| formula | space group | system | method | remark | result | measured |
|---|---|---|---|---|---|---|
| MoO₃ | Ama2 | constrained to the CrO₃ lattice | LDA | - | theoretical VBM–CBM gap 2.65 eV | unstrained MoO3 (Pnma): optical gap 3.05 eV (direct edge, optical spectra) |
| 2H-GaSb | - | constrained to the AlSb lattice | HSE06 | - | theoretical lowest direct band-gap energy E_dir 0.406 eV | GaSb (P63mc): band gap 0.84 eV (nanostructure, monochromated valence EELS onset) |
| HfSe₂ | P2₁/c | (100) in-plane biaxial strain of -1% | AM05 | - | theoretical lowest direct band-gap energy E_dir 0.869 eV | unstrained HfSe2 (1T, P-3m1): smallest direct gap 2.02 eV (reflectivity) |
| ordered Mo₀.₅W₀.₅Se₂ | P-3m1 | - | PET-OMat-S (machine-learned potential) | doubtful: it includes the strain energy of another functional's geometry | formation energy per atom -0.59 eV atom⁻¹ | - |
| BaPbSn2O6 | P4/mmm | at 5 GPa | PET-OMat-S (machine-learned potential) | - | V/N 13.9 Å³ per atom | - |
| GeSi₂N₄ | R3m | (11-20) in-plane biaxial strain of +1.2% | SevenNet-0 (machine-learned potential) | - | strain energy per atom 5.229 meV atom⁻¹; mean biaxial stress (tension positive) 7.497 GPa | - |
| NbTaLi₂O₆ | R3 | (0001) in-plane biaxial strain of +1.2% | PBE | - | V/N 11.7 Å³ per atom | - |
| C₃Ge₂Si | P3m1 | - | LDA | - | formation energy per atom 0.18 eV atom⁻¹ | - |
| Pt2GeSi | Pmc21 | - | MACE-MPA-0 (machine-learned potential) | - | lowest Γ-point phonon frequency excluding acoustic modes (imaginary reported as negative) 16.68 cm^-1 | - |
| TaBiSr₂O₆ | R-3 | (0001) in-plane biaxial strain of +1% | optB88-vdW | - | theoretical VBM–CBM gap 2.49 eV | - |
| wurtzite InSb | - | - | LDA | without LO-TO splitting | highest-frequency Γ mode without LO–TO splitting 185 cm^-1 | InSb (zincblende, F-43m): highest zone-centre phonon 179.6 cm⁻¹ (300 K, polarized micro-Raman) |
| S | P3221 | - | PET-MAD-S 1.6+D3(BJ) (machine-learned potential) | - | lowest Γ-point phonon frequency excluding acoustic modes (imaginary reported as negative) 118.4 cm^-1 | - |